orthorhombic FeNi4 (Immm, no. 71) was studied in MACE-MPA-0 (machine-learned potential), where its formation energy equals -0.04 eV per atom. Within OFR2, monoclinic TaWZr2C4 (P2/m, no. 10) is found to have a formation energy of -0.74 eV per atom. KSnAs (P3m1) was studied in PET-MAD-S 1.6 (machine-learned potential), where its formation energy equals -0.49 eV per atom. trigonal CdHgZn2Se4 (P3m1, no. 156) was studied in DFT (LDA) (remark: doubtful: it includes the strain energy of another functional's geometry), where its formation energy equals -0.46 eV per atom. orthorhombic ordered VMo0.25W0.75 (Fmmm, no. 69) was studied in hybrid DFT (HSE06), where its formation energy equals -0.08 eV per atom. hexagonal BaSr2BPO3 (P6_3mc, no. 186) was studied in MACE-MPA-0 (machine-learned potential), where its formation energy equals -2.41 eV per atom. Within DFT-PBEsol, HgCd3O4 (Pmmm) is found to have a formation energy of -0.85 eV per atom. orthorhombic SrCaHf2O6 (Imm2, no. 44) was studied in MACE-MPA-0 (machine-learned potential), where its formation energy equals -3.54 eV per atom. trigonal Ti2TaNbN4 (P3m1, no. 156) was studied in WC (remark: doubtful: it includes the strain energy of another functional's geometry), where its formation energy equals -1.19 eV per atom. tetragonal Mo2PtNi (P4/mmm, no. 123) was studied in rMS-RPBEl, where its formation energy equals -0.16 eV per atom. Within MACE-MPA-0 (machine-learned potential), tetragonal TiTa (P4/mmm, no. 123) (remark: doubtful: it relaxed to a cell whose proportions differ from the given one's by over 8%) is found to have a formation energy of 0.11 eV per atom. Within DFT (r2SCAN), orthorhombic Sb2O2S (Pnnm, no. 58) is found to have a formation energy of -0.93 eV per atom. triclinic Hf2Se4IBr3 (P1, no. 1) was studied in MACE-MPA-0+D3(BJ) (machine-learned potential), where its formation energy equals -1.22 eV per atom. trigonal Mo4S2Se5Te (P3m1, no. 156) was studied in r²SCAN+rVV10, where its formation energy equals -0.52 eV per atom. Measurements on BaV2O6 (C222) find a formation enthalpy of -2280 kJ/mol, or -2.63 eV/atom (298 K, thermochemical tables). BaV2O6 (C2/m) was studied in GAM, where its formation energy equals -2.23 eV per atom. Within PET-OMat-S (machine-learned potential), rhombohedral Cd3HgSb4As4 (R3m, no. 160) is found to have a formation energy of 0.09 eV per atom. monoclinic CdCuAg4 (C2/m, no. 12) was studied in DFT-PBEsol, where its formation energy equals 0.02 eV per atom. Ta2Nb2V2AsP5 (Cm) was studied in DFT-PBEsol, where its formation energy equals -0.94 eV per atom. tetragonal Hg4CdS3Se2 (I4mm, no. 107) was studied in hybrid DFT (HSE06), where its formation energy equals -0.15 eV per atom. orthorhombic Ta3Fe3Ni3AlGa2 (Imm2, no. 44) was studied in hybrid DFT (HSE06) (remark: doubtful: it includes the strain energy of another functional's geometry), where its formation energy equals -0.26 eV per atom. orthorhombic Hf4Sn2Bi5Sb (Fmm2, no. 42) was studied in DFT (r2SCAN), where its formation energy equals -0.17 eV per atom. orthorhombic RbCuZnSe2 (Cmme, no. 67) was studied in rSCAN (remark: doubtful: it includes the strain energy of another functional's geometry), where its formation energy equals -0.81 eV per atom. tetragonal PdPt7Si4 (I-42m, no. 121) was studied in WC, where its formation energy equals -0.71 eV per atom. monoclinic TaNbGaB (Cm, no. 8) was studied in optB88-vdW (remark: doubtful: it includes the strain energy of another functional's geometry), where its formation energy equals -0.44 eV per atom.